DFT results

According to HSE06, a Br-on-I substitution (Br_{I}) in a sheet of MgI₂ (1 in 24) has an electron affinity of 2.55 eV.

At the HSE06@PBE level, the (001) surface of CsI3 (Pnma) (10.5 Å film) shows an electron affinity of 3.79 eV.

At the PBE level, the rutile SnO₂ (100) surface (#136) (4.8 Å film) shows an electron affinity of 6.22 eV. In the lab, SnO2 (P42/mnm) shows an electron affinity of 4.8 eV.

According to LDA, a two-dimensional (2D) nanosheet of GeSb₂S₂Te₂ (#160) (2 layers) (remark: doubtful) has an electron affinity of 5.11 eV.

According to HSE06@PBE, the SnSi₃C₄ (11-20) surface (#156) (8.0 Å film) has an electron affinity of 4.43 eV.

At the HSE06@PBE level, a two-dimensional (2D) nanosheet of Sb₄SSe₂Te₃ (#8) (1 layer) (remark: doubtful) shows an electron affinity of 4.01 eV.

At the r²SCAN level, the YNa₃Cl₆ (11-20) surface (#148) (7.0 Å film) shows an electron affinity of 2.10 eV.

At the vdW-DF2 level, a two-dimensional (2D) nanosheet of epsilon-GaTe (2 layers) (remark: doubtful) shows an electron affinity of 4.06 eV.

At the rSCAN level, a (001)-oriented film of RbBr (about 10 Å thick, with Ag for the outermost Rb) shows an electron affinity of 5.25 eV.

According to PBE, the Cs₂S₃ (100) surface (#36) (11.4 Å film) has an electron affinity of 2.30 eV.

At the LDA level, the (100) surface of tetragonal YOF (P4/nmm) (7.6 Å film) shows an electron affinity of 1.67 eV.

At the rVV10 level, a two-dimensional (2D) nanosheet of TiZrP₂Cl₂ (#6) (1 layer) (remark: doubtful) shows an electron affinity of 4.85 eV.

According to PBEsol, the ZrO₂ (100) surface (#137) (3.6 Å film) has an electron affinity of 2.77 eV. In the lab, ZrO2 (phase not stated) shows an electron affinity of 2.5 eV.

According to PBEsol, the AlYO₃ (11-20) surface (#167) (10.6 Å film) has an electron affinity of 2.64 eV.

At the PBEsol level, the AlIn₂P₃ (010) surface (#44) (12.2 Å film) shows an electron affinity of 4.09 eV.

According to optB86b-vdW, the Zn₂Ba₃As₄ (010) surface (#12) (9.0 Å film) has an electron affinity of 3.14 eV.

According to WC, a (0001)-oriented film of SiO₂ (about 9 Å thick, with S for the outermost O) has an electron affinity of 4.27 eV.

At the rSCAN level, the (11-20) surface of wurtzite GaP (P63mc) (3.8 Å film) shows an electron affinity of 3.86 eV. In the lab, GaP (zincblende, F-43m) shows an electron affinity of 3.8 eV (298 K).

According to r²SCAN, the (11-20) surface of Hg2SeTe (P3m1) (9.1 Å film) has an electron affinity of 4.57 eV.

According to r²SCAN, the (010) surface of InGa2P2As (Cm) (4.0 Å film) has an electron affinity of 3.56 eV.

According to LDA, the (110) surface of thortveitite (Sc₂Si₂O₇) (#12) (15.4 Å film) has an electron affinity of 3.62 eV.

According to SCAN, the B1 NaBr (110) surface (8.5 Å film) has an electron affinity of 2.00 eV. When NaBr (Fm-3m) is measured, the electron affinity is 0.4 eV (experimental parameter quoted from the review by Poole et al.).

According to LDA, a two-dimensional (2D) nanosheet of BiSbS₃ (#8) (1 layer) (remark: doubtful) has an electron affinity of 5.44 eV.

According to PBE+D3(BJ), the zinc-blende AlN (110) surface (4.6 Å film) has an electron affinity of 3.47 eV. In the lab, AlN (wurtzite, P63mc) shows an electron affinity of 1.9 eV (298 K).